Simulation summary

1. Sr4Sb2O (No. 107): PBE0 calculated Eg 2.22 eV
2. Ba5SrMg4 (No. 123), Li_Mg (site 1 of 2), 1 out of 16: HSE06 DOS near EF (about ±0.4 eV) 0.892 states/eV per atom
3. Zr3NiCu2Al3 (No. 189), (10-10) facet, film thickness 16.9 Å: BEEF-vdW DOS near EF (about ±0.2 eV) 0.669 states/eV per atom
4. Ru3Ir2NiAl2, (110)-cut slab, film thickness ~8 Å, plane indexed on the ordered lattice, Ti replacing the outermost Al atoms: HSE06 workfunction 4.91 eV
5. SrY2O4 (No. 63), Na_Sr, 25% Na-doped: r²SCAN calculated maximum bandgap in the neighbourhood of the Fermi energy 3.704 eV, calculated energy gap between occupied and unoccupied states 0.000 eV; vs expt.: undoped SrY2O4 (Pnma): band gap = 6.1 eV (vacuum-ultraviolet reflectance)
6. CrZn6 (I4/mmm), Al substituting for Zn (site 1 of 2), 1 in 24: vdW-DF-cx (remark: doubtful: it includes the strain energy of another functional's geometry) substitutional energy -0.71 eV
7. CoSb2-type IrN2, Cr_Ir, 1 out of 16: r²SCAN substitutional energy -1.47 eV
8. MgHgSe2 (No. 15): DD-r²SCANH calculated Eg 2.33 eV
9. PbSnPo2 (No. 166), (10-10) facet, film thickness 8.0 Å: r²SCAN calculated smallest valence-to-conduction band gap at the same k-point 0.756 eV
10. MgNiZn11 (P-1): HSE06 (remark: doubtful: the k-mesh, or the interpolation on it, may be too coarse) DOS near EF (about ±0.4 eV) 0.240 states/eV per atom
11. RhGaSe3, neutral V_Ga in a sheet, calculated in a cell of 20 atoms: SCAN EA 5.70 eV
12. YSc2N3 (No. 63), Si_N (next to 2 Sc and 3 Y), 1 out of 18: PBEsol calculated energy gap between occupied and unoccupied states 0.179 eV
13. SnGe (P21), neutral Sn vacancy (site 2 of 3), 24-atom cell, Sn-rich: LDA (remark: doubtful: it includes the strain energy of another functional's geometry) defect formation enthalpy ΔHf 1.93 eV
14. Pd4Ni2Ge2Si (No. 38), (010) facet, film thickness 10.9 Å: r²SCAN surface formation energy 1.66 J/m^2
15. Cd2SeTe (No. 25), neutral V_Te (site 1 of 3), relative to the pure elements, supercell of 24 atoms: r²SCAN+D3(BJ) defect formation enthalpy ΔHf 2.79 eV
16. AuAg5Zn6 (No. 65), (010) facet, film thickness 19.7 Å: r²SCAN ⟨dNN⟩ 2.677 Å, vertical distance between the film's topmost and bottommost nuclei 18.03 Å, smallest interatomic separation 2.636 Å
17. TiVFeCo (No. 216): PBEsol formation energy from the elements -0.27 eV atom⁻¹
18. ilmenite-type LiNbO3 (R-3), Se substituting for Li, 1 in 8: HSE06 calculated maximum bandgap in the neighbourhood of the Fermi energy 2.076 eV, calculated energy gap between occupied and unoccupied states 0.000 eV, cell spin magnetic moment 1 μ_B, maximum atom-resolved spin moment 0.364 μ_B; vs expt.: undoped LiNbO3 (R3c): optical gap = 3.7 eV (single crystal)
19. BaAuSbTe3 (No. 11), Bi_Te (next to 1 Au and 2 Sb), 1 out of 12: HSE06 substitutional energy 1.26 eV
20. WPtCu (P4/nmm), (100) surface, 4.1 Å film: HSE06 workfunction 4.59 eV
21. Ga3AlN2As2 (No. 8): HISS DOS near EF (about ±0.4 eV) 0.062 states/eV per atom
22. Ta2NbRu3 (No. 123), Sn_Nb, 1 out of 4: r²SCAN DOS near EF (about ±0.4 eV) 0.855 states/eV per atom
23. PtPdZn4, (100)-cut slab, film thickness ~8 Å, plane indexed on the ordered lattice, Mg replacing the outermost Zn atoms: r²SCAN workfunction 3.08 eV
24. Hf5TaFe4 (P4/mmm): r²SCAN formation energy from the elements -0.06 eV atom⁻¹